First-principles data

GaAlN2 (gallium aluminum nitride) (space group R3m, #160); DFT (PBE); cell length a 3.164 Å; lattice constant c 15.50 Å
MgZn4O5 (magnesium zinc oxide) (space group R3m, #160), Mn-for-Zn substitution (site 4 of 4), 1 out of 12; DFT (PBE); cell length a 3.277 Å; lattice constant c 40.05 Å; average nearest-neighbor distance at the 4-coordinate dopant site 2.041 Å; lattice volume change on a per-atom basis 0.533 %
Al6Te2SSe3, As-for-Se substitution (site 2 of 2) in a sheet, 1 out of 9; DFT (PBEsol); cell length a 6.617 Å; thickness between the outermost atoms 5.148 Å; average nearest-neighbor distance at the 3-coordinate dopant site 2.431 Å; ΔA_atom/A_atom 0.887 %
Mg3ZnO4 (magnesium zinc oxide) (space group Pmm2, #25), Li-for-Mg substitution (site 3 of 3), +0.75% biaxial strain in the (010) plane ({0001} of the parent hexagonal lattice), 16.7% Li doping; DFT (PBEsol); cell length a 3.518 Å; b 4.138 Å; lattice constant c 6.070 Å; average nearest-neighbor distance at the 5-coordinate dopant site 2.086 Å; lattice volume change on a per-atom basis -1.657 %
BSb, Ge substituting for B in a sheet, 1 in 16; DFT (PBEsol); cell length a 3.720 Å; thickness between the outermost atoms 1.617 Å; average nearest-neighbor distance at the 3-coordinate dopant site 2.645 Å; ΔA_atom/A_atom 0.437 %
Sc5AlN6 (scandium aluminum nitride) (space group P2/m, #10), O-for-N substitution (site 3 of 4), 1 out of 12; r2SCAN meta-GGA; cell length a 5.460 Å; b 3.124 Å; lattice constant c 7.692 Å; average nearest-neighbor distance at the 6-coordinate dopant site 2.264 Å; lattice volume change on a per-atom basis -0.286 %
alpha′-Ag3In (space group Pm-3m); r2SCAN meta-GGA; cell length a 4.185 Å; vs experiment: a = 4.144 Å (diffraction)
Nb2AlC MAX phase; DFT (PBE); cell length a 3.116 Å; lattice constant c 13.93 Å; vs experiment: a = 3.103, c = 13.83 Å
HgZnSSe (space group P3m1, #156); DFT (PBE); cell length a 4.135 Å; lattice constant c 6.793 Å; ρ 6.222 g/cm3; average distance from each atom to its closest neighbor 2.448 Å; average distance from S to its 4 nearest neighbors 2.521 Å
Mn2Al2PbGe (manganese aluminum lead germanide) (space group P4mm, #99), Mo-for-Mn substitution, Mo doping level: 25%; DFT-LDA; cell length a 4.032 Å; lattice constant c 6.057 Å; average nearest-neighbor distance at the 12-coordinate dopant site 2.726 Å; lattice volume change on a per-atom basis 4.855 %
Mg2Pr (space group Fd-3m), Ca substituting for Pr, 12.5% Ca; DFT (PBE); cell length a 8.745 Å; average nearest-neighbor distance at the 16-coordinate dopant site 3.687 Å; lattice volume change on a per-atom basis 0.406 %
HfNbC2 (space group P4/mmm), Y substituting for Hf, 1 in 8; DFT (PBEsol); cell length a 3.216 Å; lattice constant c 4.533 Å; average nearest-neighbor distance at the 6-coordinate dopant site 2.331 Å; lattice volume change on a per-atom basis 1.333 %
TaNbP2 (space group Cm); DFT (PBEsol); cell length a 15.05 Å; b 3.312 Å; lattice constant c 9.952 Å; interaxial angle β in the conventional cell 131.4 degrees
WMoSe4 (tungsten molybdenum selenide) (space group P-6m2, #187), Fe-for-Mo substitution, -1.6% (0001) epitaxial strain, dopant fraction 1/4; PBE+D3(BJ); cell length a 3.227 Å; lattice constant c 12.79 Å; average nearest-neighbor distance at the 6-coordinate dopant site 2.446 Å; lattice volume change on a per-atom basis -0.324 %
In5N2P2As (space group I-4m2, #119), Sn-for-In substitution (next to 4 P), Sn doping level: 10%; DFT (PBEsol); cell length a 3.945 Å; lattice constant c 27.77 Å; average nearest-neighbor distance at the 4-coordinate dopant site 2.500 Å; lattice volume change on a per-atom basis 0.678 %
HfPtSi (hafnium platinum silicide) (space group Pnma, #62), Ta-for-Hf substitution, 1 out of 8; DFT (PBE); cell length a 6.572 Å; b 3.902 Å; lattice constant c 7.557 Å; average nearest-neighbor distance at the 15-coordinate dopant site 3.029 Å; lattice volume change on a per-atom basis -0.817 %
NbWCN (space group Pmm2, #25), Bi-for-W substitution, Bi doping level: 25%; DFT (PBE); cell length a 2.939 Å; b 3.027 Å; lattice constant c 5.165 Å; average nearest-neighbor distance at the 6-coordinate dopant site 2.434 Å; lattice volume change on a per-atom basis 6.344 %
Nb2MoN3 (space group P-6m2); DFT (PBEsol); cell length a 2.911 Å; lattice constant c 8.501 Å
CoNiSi4 (cobalt nickel silicide) (space group R-3m, #166), Au-for-Ni substitution, 1 out of 4; DFT (PBEsol); cell length a 3.817 Å; lattice constant c 18.79 Å; average nearest-neighbor distance at the 8-coordinate dopant site 2.494 Å; lattice volume change on a per-atom basis 4.097 %
Al5P4As (space group R3m, #160); DFT (PBE); cell length a 3.929 Å; lattice constant c 48.10 Å
Ca2F3Br (space group R3m, #160); DFT (PBEsol); cell length a 3.857 Å; lattice constant c 24.45 Å; ρ 3.433 g/cm3; average distance from each atom to its closest neighbor 2.371 Å; average distance from Br to its 10 nearest neighbors 3.216 Å
Y2AlSnSi2 (yttrium aluminum tin silicide) (space group P-1, #2); DFT (PBEsol); cell length a 4.148 Å; b 5.450 Å; lattice constant c 5.900 Å; ρ 5.114 g/cm3; average distance from each atom to its closest neighbor 2.770 Å; average distance from Sn to its 12 nearest neighbors 3.080 Å
InGa3Se4 (indium gallium selenide) (space group P3m1, #156); PBE+D3(BJ); cell length a 3.833 Å; lattice constant c 16.07 Å
TaNbAsP (space group Imm2, #44); DFT (PBEsol); cell length a 3.345 Å; b 3.405 Å; lattice constant c 11.44 Å; ρ 9.680 g/cm3; average distance from each atom to its closest neighbor 2.538 Å; smallest interatomic separation 2.510 Å